Calculated properties

β-NaFeO2-type MgSiN2, (010) slab, film 9.7 angstroms in thickness | PBE0@PBE | calculated smallest direct gap 5.195 eV [experiment: MgSiN2 (Pna21): smallest direct gap 6.35 eV (film, optical transmittance)]